the reaction AlH(CH3)F* → Al(CH3)F* + H* on Al/Ru-terminated RuAl(110) was studied in harmonic transition-state theory on RPBE//rev-vdW-DF2, where its log10(k$_f$/s⁻¹) at 200 °C equals 11.4, its log10(k$_f$/s⁻¹) at 300 °C equals 11.7, its log10(k$_f$/s⁻¹) at 400 °C equals 12.0, its log10 of the reverse rate coefficient in s⁻¹ per surface site at 300 °C, for unit coverages of the reacting species equals 13.1 and its log₁₀ of the surface reaction probability per collision from the gas phase at 300 °C equals 0.0.
Within optB86b-vdW on r2SCAN geometries, vacancy-assisted Cu migration in Ni$_2$Si in Pnma (Ni-site species + V_Ni pair, cell setting with b < a < c) (remark: not checked against measurements; activation energies built on it missed their lab check) is found to have a migration energy along [010] of 1.15 eV, an upper-bound migration barrier for diffusion in the (100) plane of 1.24 eV, an upper limit on the migration energy for diffusion in all three dimensions of 1.37 eV and a highest transition-state energy among the impurity hops, referenced to the ground-state impurity–vacancy complex of 1.15 eV.
the reaction CH3C(C)(CH3)NH2* → CH3C(C)CH3* + NH2* on W(110) was studied in harmonic transition-state theory on RPBE//rev-vdW-DF2, where its log10(k$_f$/s⁻¹) at 200 °C equals 4.4, its log10(k$_f$/s⁻¹) at 300 °C equals 6.0, its log10(k$_f$/s⁻¹) at 400 °C equals 7.2 and its log10 of the reverse rate coefficient in s⁻¹ per surface site at 300 °C, for unit coverages of the reacting species equals 0.0.
A Zn atom (bonded to 4 O at 1.93 to 2.09 Å) (the lower in coupling of 2 such) in a-InGaZnO (In:Ga:Zn = 1:1:4) (no defects, quench #6) was studied in r2SCAN with semicore states (remark: such values missed their lab check; a learned potential made the glass), where its ⁶⁷Zn quadrupolar coupling constant C_Q equals -20.6 MHz.
Within HSE06 hybrid DFT, the point defect Ta$_{\mathrm{Si}}$ in zircon-type ZrSiO$_4$ (remark: spin-orbit coupling matters here, and is left out; less sure for a partly filled d or f shell; the carriers may be the host's own; a charge may not be stable; the host's gap may be too narrow; this method missed its lab check) is found to have a (0/2-) thermodynamic transition level above the valence band edge of 5.97 eV, a (0/2-) thermodynamic transition level below the conduction band edge of 0.49 eV, a (2-/3-) thermodynamic transition level above the valence band edge of 6.07 eV and a (2-/3-) thermodynamic transition level below the conduction band edge of 0.39 eV.
Within r2SCAN meta-GGA, the recoil ejection of As from the surface of pristine (110) facet of In$_{0.5}$Ga$_{0.5}$As (kick along the outward normal to As, 2 As-Ga and 1 As-In bonds to the surface, 0.18 Å below the highest atom, 1.46 nm² cell at 0 K) is found to have a ⟨d(As-Ga)⟩ to the surface before the kick of 2.46 Å, a pre-recoil As–In bond distance between the kicked species and the surface of 2.61 Å, a net Bader charge of the kicked arsenic atom prior to recoil of -0.63 e, a pre-recoil average Bader net charge of the gallium atoms bonded to it of 0.67 e and a pre-recoil average Bader net charge of the indium atoms bonded to it of 0.72 e.
a-In-Zn-O (In:Zn = 1:3) containing an O_i defect (at a site where it sits at charge 0 as a peroxide ion, one O bonded to Zn at 1.94, 2.08 and 2.15 Å, the other O to Zn at 1.99, 2.14 and 2.29 Å) was studied in DD-PBE0 (remark: a learned potential made the glass; not checked against measurements, and a related check on crystals missed; a single hole may be bound too weakly; one site in one model; includes a lasting rearrangement of the glass; a lower form of another sort isn't counted), where its (0/-) thermodynamic transition level below the conduction band edge equals 0.08 eV.
Within PBEsol on HSE06 geometries, Ca on Al's site next to N on O's site in alpha-Al2O3 in R-3c (charge +1, spin 1/2, about C1 symmetry, nucleus: Al with 4 O at 1.75 to 2.13 Å and 1 N at 1.88 Å, 1.88 Å from the atom with the most spin) (remark: this charge is never the stable one) is found to have a ²⁷Al nuclear quadrupole coupling constant (NQCC) of 8.53 MHz and a net spin within the atom's Voronoi cell of 0.000 electrons.
Within transition-state theory on rev-vdW-DF2//r2SCAN+rVV10, the reaction N-H* + B(OiPr)3 → N-B(OiPr)2* + iPrOH (first ligand exchange) on NH$_2$/NH-terminated β-Si$_3$N$_4$(0001) (6.0 and 6.0 nm⁻², respectively) (A$_{cell}$ = 1.50 nm²) (remark: r2SCAN+rVV10 missed its lab check on barriers; a higher saddle may lie on the way) is found to have a log_10 k(100 °C) for barrier crossing by the adsorbed reactant (k in s⁻¹) of -4.6, a log_10 k(200 °C) for barrier crossing by the adsorbed reactant (k in s⁻¹) of -1.0, a log_10 k(300 °C) for barrier crossing by the adsorbed reactant (k in s⁻¹) of 1.4 and a log_10 k(400 °C) for barrier crossing by the adsorbed reactant (k in s⁻¹) of 3.0.
The reaction SiCl3* + H* → SiCl2* + HCl(g) (elimination from an adsorbed fragment; the group's Cl leaves with the other site's H) at two bonded surface atoms (Ge-SiCl3 and Ge-H) on H-terminated Ge(110) except at the reaction site (in-plane supercell area 1.36 nm²) was studied in RPBE//r2SCAN+rVV10 (remark: not checked against measurements; a state with two lone dangling bonds may have a lower, spin-polarized form), where its activation barrier equals 2.17 eV and its effective energy barrier including the desorption step (largest climb from any state to any later state) equals 2.17 eV.
V/Ir(111) (single adatom) was studied in DFT (PBEsol) (remark: the same calculation in r2SCAN+rVV10 missed its lab check on barriers), where its activation energy for adatom hopping along the easiest direction equals 0.526 eV.
Within r2SCAN+rVV10 on rev-vdW-DF2 geometries, an ordered monolayer of the carboxylic acid C12H22O2 (R-COOH → RCOO* + H*, R = undec-10-enyl, H* on a surface anion) on adsorbate-free rutile-type SnO$_2$(110) (remark: not checked against measurements; sensitive to the slab's thickness; a small difference, which magnifies errors; at one density or more, not every molecule is bonded to the surface; at one density or more, protons moved, so the layer isn't quite the equation's product) is found to have an incremental reaction energy per added molecule (3.11 → 4.66 nm⁻², negative if exothermic) of -1.8 eV.
Within transition-state theory on HSE06-D3(BJ)//r2SCAN+rVV10, the reaction O-Ti(NMe2)3* + O3 → O-Ti(NMe2)2(NMeCH2-OOOH)* (oxidant's insertion; following O-H* + Ti(NMe2)4 → O-Ti(NMe2)3* + HNMe2; the grafted Ti is bonded to one O of the surface) on OH-terminated anatase TiO$_2$(001) with 4.7 terminal OH groups per nm² (in-plane supercell area 1.28 nm²) (remark: not checked against measurements; an electron probably moves on adsorption; one determinant describes ozone poorly; the starting surface has a lower form; the surface has already gained unpaired spins) is found to have a base-10 logarithm of the rate constant (s⁻¹) at 100 °C, with the adsorbed state as the initial state of 7.2, a base-10 logarithm of the rate constant (s⁻¹) at 200 °C, with the adsorbed state as the initial state of 8.4, a base-10 logarithm of the rate constant (s⁻¹) at 300 °C, with the adsorbed state as the initial state of 9.2 and a base-10 logarithm of the rate constant (s⁻¹) at 400 °C, with the adsorbed state as the initial state of 9.8.
The B$_{\mathrm{Al}}$-Zr$_{\mathrm{Al}}$ complex in wurtzite AlN in P6$_3$mc (most stable geometry for each charge state) was studied in r2SCAN meta-GGA (remark: its two charges lie on unlike sites or axes; not checked against measurements), where its (0/-) thermodynamic transition level above the valence band edge equals 4.35 eV, its pressure coefficient of the (0/-1) transition level relative to the valence band maximum equals 35 meV/GPa and its d[E$_C$ − ε(0/-1)]/dP equals 7 meV/GPa.
AlAs in F-43m ((110) equi-biaxial tensile straining with free Poisson relaxation perpendicular to the plane) was studied in r2SCAN meta-GGA, where its out-of-plane strain at 12% biaxial strain equals -3.8 %, its out-of-plane strain at 14% biaxial strain equals -4.1 %, its out-of-plane strain at 16% biaxial strain equals -4.1 %, its out-of-plane strain at 18% biaxial strain equals -4.3 %, its out-of-plane strain at 20% biaxial strain equals -4.4 % and its out-of-plane strain at 22% biaxial strain equals -4.4 %.
Within HSE06 ΔSCF on r2SCAN+rVV10 geometries, a Cl atom (in Cl3Si; bonded to Si, and to Zn of the surface; Cl-Si 2.10 Å, Cl-surface Zn 2.56 Å) of the adsorbed product of the step Si2Cl6 → SiCl3* + SiCl3* (SiCl3 = trichlorosilyl) on clean wurtzite ZnO(10-10) (coverage 0.75 × 10¹⁴ cm⁻²) (remark: its lab check passed, but had no case like this; the product may have lower forms) is found to have a Cl 2p3/2 BE (vs. E$_{vac}$ of the adsorbate-free surface, one-point calibration to experiment) of 205.77 eV.
a cluster of 4 Mn atoms on a MoSe$_2$ monolayer (most stable cluster geometry obtained, surface reaction not included) was studied in DFT (PBEsol) (remark: the same calculation in r2SCAN+rVV10 missed its lab check; rests on an intact structure that is metastable against reacting with the surface), where its energy to remove one atom from the cluster as an isolated adatom equals 1.50 eV and its fragmentation energy into adsorbed clusters of 2 and 2 atoms equals 2.39 eV.
Within r2SCAN meta-GGA, an O vacancy near the SiO$_2$/polar-GaN interfaces (6.1 Å into the amorphous SiO2 from interface 1, the Ga face, (0001), of GaN against SiO2, total charge 0, reaction: Si-Si + HF → Si-F + H-Si) (remark: one path at one site in one model; may include a change elsewhere in the stack; not checked against measurements) is found to have an activation energy of the forward reaction of 1.09 eV, an E$_{TS}$ − E$_{FS}$ of 4.00 eV and a reaction energy (negative = exothermic) of -2.91 eV.
An O atom (bonded to 1 Ga and 2 Zn; 3.01 Å from the defect) at an O vacancy holding one H (charge -1; as H on metal; the missing O was bonded to 1 Ga and 2 Zn; nearest metals Zn at 1.2 Å, Zn at 1.8 Å, Ga at 1.9 Å, Zn at 3.3 Å and Ga at 3.8 Å) in amorphous InGaZnO4 of low density (5.53 g/cm³) was studied in r2SCAN meta-GGA (remark: not checked against measurements; a learned potential made the glass; it may ionize in a larger cell; metals trap two of the electrons, and in HSE06 such forms are almost never as stable as charge +1; without the cell's charged background, about 0.2 eV higher per unit of positive charge; with the core hole its sign may differ), where its O 1s binding energy shift in the initial-state approximation, relative to the O mean in the pristine film equals -0.46 eV and its initial-state O 1s core-level shift (CLS) from the same atom's binding energy in the pristine structure equals -0.01 eV.
dissociative electron attachment to Mn(OH)(hexafluoroacetylacetonate) in the gas phase, giving Mn(OH) + the hexafluoroacetylacetonate anion (hfac: hexafluoroacetylacetonato) was studied in ωB97M-V//ωB97X-D3(BJ) (remark: not checked against measurements), where its thermochemical threshold at 0 K equals 0.73 eV.
A Ga atom (neighbours O at 1.86, 1.90 and 1.91 Å; H at 1.54 Å; nearest metal Zn at 3.09 Å; 1.54 Å from the defect) at interstitial H (charge -1; as H on metal; nearest metals Ga at 1.5 Å, Ga at 2.7 Å, Ga at 2.8 Å, Ga at 3.2 Å and Zn at 3.4 Å) in a-GaZnO (Ga:Zn = 5:1) was studied in LAK ΔSCF on r2SCAN geometries (remark: not checked against measurements; a learned potential made the glass; usually not the lowest form at this charge; without the cell's charged background, about 0.2 eV higher per unit of positive charge), where its gallium 2p core-level binding energy minus its mean value in the film without defects equals 0.12 eV.
Ge-Si bond breaking by OH⁻(aq) in SiGe modeled as a Ge(SiH$_3$)(OH)$_2$-SiH$_3$ cluster (with 6 extra explicit water molecules and 1 M etchant, via an associative route) was studied in r2SCAN-D4/SMD//B3LYP-D4 (remark: this method missed its lab check), where its ΔG(separated reactants → product complex) at 25 °C equals -29.9 kJ/mol.
Within r2SCAN meta-GGA, an O atom (bonded to 2 In and 2 Zn; to 2 In and 1 Zn without the defect; 2.96 Å from the defect) at two interstitial H from a split H2 (charge 0; as one H on metal and a hydroxyl; the metals nearest to either H are Zn at 1.6 Å, Zn at 1.7 Å, In at 2.6 Å, Zn at 2.6 Å and In at 2.6 Å) in a-InZnO (In:Zn = 2:1) (remark: such values missed their lab check; a learned potential made the glass) is found to have a ¹⁷O quadrupolar coupling constant C_Q of 3.57 MHz and a η (EFG) of 0.59.
InP (F-43m) with Mn replacing 3.12% of the In atoms (6.1×10²⁰ cm⁻³) (neutral dopant array, unrelaxed cell (undoped r2SCAN+rVV10 lattice), site symmetry -43m, SOC off) was studied in TASK on r2SCAN geometries (remark: not checked against measurements), where its first moment of the minority-spin Mn d-derived conduction-band level, measured from the VBM equals 2.75 eV, its lower band edge of the minority-spin Mn d states inside the conduction band, above E$_V$ equals 2.52 eV, its top of the minority-spin Mn d-derived conduction-band states, measured from the valence band maximum equals 3.47 eV, its minority-spin Mn d-level occupancy in the CB equals 0.0 % and its Mn weight of the minority-spin Mn d level in the CB equals 46 %.
The reaction O-H* + SiH2(NHtBu)2 → O-SiH2(NHtBu)* + tBuNH2 (first ligand exchange) on hydroxylated monoclinic HfO$_2$(-111), with 2.3 terminal OH and 2.3 bridging OH per nm² (A$_{cell}$ = 1.31 nm²) was studied in rev-vdW-DF2//r2SCAN+rVV10 (remark: r2SCAN+rVV10 missed its lab check on barriers; a more strongly bound state lies off this path; the gas binds more strongly elsewhere, from where a barrier would be higher; the path ends above the lowest product, and the step's own rise may be far lower; the saddle may be that of another motion), where its overall E$_a$ (max. rise from any state to a later state, incl. desorption) equals 0.82 eV.
Mo$_3$Si in Pm-3n was studied in PBEsol on r2SCAN geometries, where its formation energy equals -0.37 eV per atom. As measured, it has a formation enthalpy of -125.2 kJ/mol (298 K, combustion calorimetry).
the formation of [Sb(H$_3$SiO$_4$)(OH)$_2$] and H$_2$O from [Sb(OH)$_3$] and H$_4$SiO$_4$ in aqueous solution (ligand, in any protonation state: silicate) was studied in r2SCAN-D4/SMD//B3LYP-D4 with no outer waters (remark: not checked against measurements, and ωB97M-V/SMD's mean absolute error on binding constants is 9.3 log units), where its common logarithm of the reaction equilibrium constant at 25 °C equals 0.1.
A Ga atom (bonded to 4 O at 1.77 to 1.94 Å; 2.7 Å from the defect's centre; 0.5 Å into the amorphous InGaZnO4 from the interface) at an O vacancy (charge +2; 0.2 Å into the amorphous InGaZnO4 from the interface) in a stack of amorphous Al2O3 on amorphous InGaZnO4 was studied in PBEsol ΔSCF on HSE06 geometries (remark: atoms' shifts narrowly missed their lab check; one small model of the interface; includes a wider rearrangement of the stack), where its final-state term of ΔE$_B$(Ga 2p) relative to the same atom in the defect-free model equals 0.01 eV.
Within r2SCAN+rVV10, a Si atom (in C4H13N2Si; bonded to H and 2 N, and to N of the surface) of the adsorbed product of the step N-H* + SiH(NMe2)3 → N-SiH(NMe2)2* + HNMe2 on NH-terminated TiN(111) (1 ML of NH on the sites of the next N layer) (coverage 1.08 × 10¹⁴ cm⁻²) (remark: an idealized termination; the product may have lower forms) is found to have a bond length d(Si-H) of 1.49 Å, a d$_{min}$(Si–N) of 1.75 Å, a longest Si-N bond distance of 1.76 Å, an adsorbate–surface Si–N bond length of 1.71 Å and a height z (z = 0 at the top heavy atom of the adsorbate-free surface) of 1.8 Å.
The point defect Be$_{\mathrm{Zr}}$ in ZrSi$_2$ in Cmcm was studied in r2SCAN meta-GGA (remark: not checked against measurements), where its dissolution energy of Be with elemental bulk Be and Zr as reference states equals 4.33 eV.
Within rev-vdW-DF2, the conversion of adsorbed N$_2$O to adsorbed N$_2$ plus adsorbed oxygen on Ru(0001) covered beforehand by 0.6 p-cymene per nm² (1.59 nm² cell, cymene: p-cymene) (remark: this method missed its lab check on clean surfaces' barriers; any barrier to entering the layer is left out) is found to have an energy of the activated complex relative to the reactant in the gas phase of -1.20 eV.
Within r2SCAN-D4//ωB97X-D3(BJ), the gas-phase dissociative electron attachment e⁻ + Cr(C2Me2)(CO)4 → Cr(C2Me2)(CO)3⁻ + CO (C2Me2: 2-butyne) (remark: not checked against measurements; the double hybrid and the other functionals disagree) is found to have a thermochemical threshold at 0 K of -0.04 eV.